Q: What does PBE0@PBE give for a (11-20)-oriented As2K4Zn surface (space group R-3m) (t_film = 5.7 Å)?
A: The E_vac − E_VBM is 2.9 eV.

Q: What does LAK give for a (1 0 0)-oriented matlockite ClFPb surface (space group P4/nmm) (t_film = 10.0 Å)?
A: The E_vac − E_VBM is 6.6 eV.

Q: What does HSE06@PBE give for a 2D sheet of B2Hg3O6 (space group R-3c) (layer number N = 1)?
A: The E_vac − E_VBM is 7.9 eV.

Task: estimate the DFT (LDA) result for a 2D sheet of Ge2SSe (space group Pmc2_1) (number of layers: 3) (remark: doubtful).
Answer: E_vac − E_VBM 5.0 eV
Experiment gives Ge2SSe (alloy, Pnma) an ionisation energy of 5.6 eV (XPS).

Task: estimate the PW91 result for the (001) surface of rutile TiO2 (space group P42/mnm) (7.4 Å film).
Answer: E_vac − E_VBM 5.5 eV
Experiment gives it an ionisation energy of 7.57 eV (single crystal, (001) face, UPS work function plus XPS valence-band edge).

Q: What does DFT-HSE06 give for a (110) film of AgCl (about 10 Å thick)?
A: The E_vac − E_VBM is 6.4 eV.

Q: What does DFT (LDA) give for a (0 0 1)-oriented GaN3Sc2 surface (space group I4/mmm) (t_film = 6.6 Å)?
A: The E_vac − E_VBM is 3.8 eV.

Q: What does rev-vdW-DF2 give for a 2D sheet of beta-indium monoselenide (layer number N = 1)?
A: The E_vac − E_VBM is 6.2 eV.

Q: What does DFT-PBE give for a (1 0 0)-oriented Pb6S5Se surface (space group C2/m) (t_film = 19.2 Å)?
A: The E_vac − E_VBM is 4.4 eV.

Task: estimate the DFT-HSE06 result for the (11-20) surface of Cd3SSeTe (space group P3m1) (8.8 Å film).
Answer: E_vac − E_VBM 6.1 eV

Q: What does DFT-r2SCAN give for the (1 1 0) face of diamond (carbon) (3.8 Å thick hydrogen-passivated film)?
A: The E_vac − E_VBM is 3.9 eV.

Task: estimate the PBE0@PBE result for a (0 1 0)-oriented beta-AsLiSe2 surface (t_film = 5.4 Å).
Answer: E_vac − E_VBM 6.2 eV

Task: estimate the PBE0@PBE result for a (11-20) film of LiGaS2 (about 8 Å thick (on the ordered crystal's own axes), with O for the outermost S).
Answer: E_vac − E_VBM 6.9 eV

Q: What does r²SCAN+rVV10 give for a 2D sheet of ε-gallium(II) telluride (layer number N = 1)?
A: The E_vac − E_VBM is 5.6 eV.
When GaTe (C2/m) is measured, the ionisation energy is 4.95 eV.

Task: estimate the revPBE+D3 result for a 2D sheet of Bi4S5Se (space group Pm) (number of layers: 3) (remark: doubtful).
Answer: E_vac − E_VBM 5.5 eV

Q: What does HSE06@PBE give for a (10-10)-oriented barium chloride surface (space group P-62m) (t_film = 20.8 Å)?
A: The E_vac − E_VBM is 7.8 eV.

Task: estimate the DFT-PBEsol result for a (11-20)-oriented AlAs2Ga surface (space group P3m1) (t_film = 8.0 Å).
Answer: E_vac − E_VBM 5.4 eV

Q: What does DFT-PBE give for a (11-20)-oriented AuGaTe2 surface (space group R3m) (t_film = 6.8 Å)?
A: The E_vac − E_VBM is 4.8 eV.

Task: estimate the HSE06@PBE result for a (11-20)-oriented Al3As2Sb surface (space group P3m1) (t_film = 4.1 Å).
Answer: E_vac − E_VBM 5.8 eV

Q: What does DFT-r2SCAN give for a (1 0 0)-oriented tetragonal tungstic oxide surface (space group P4/ncc) (t_film = 10.5 Å)?
A: The E_vac − E_VBM is 9.0 eV.

Q: What does DFT-PBE give for a (1 1 0)-oriented zinc-blende cuprous chloride surface (space group F-43m) (t_film = 7.7 Å)?
A: The E_vac − E_VBM is 5.3 eV.

Q: What does DFT-PBE give for a (1 0 0)-oriented O6PbSrTiZr surface (space group I-4) (t_film = 5.7 Å)?
A: The E_vac − E_VBM is 5.0 eV.

Task: estimate the optB86b-vdW result for a (10-10)-oriented wurtzite gallium(III) nitride surface (space group P6_3mc) (t_film = 8.3 Å).
Answer: E_vac − E_VBM 5.9 eV
As measured, GaN (P63mc) has an ionisation energy of 7.5 eV (p-type; sum of electron affinity and band gap).

Q: What does HSE06@PBE give for a (1 1 0)-oriented tetragonal AIS surface (t_film = 6.2 Å)?
A: The E_vac − E_VBM is 6.6 eV.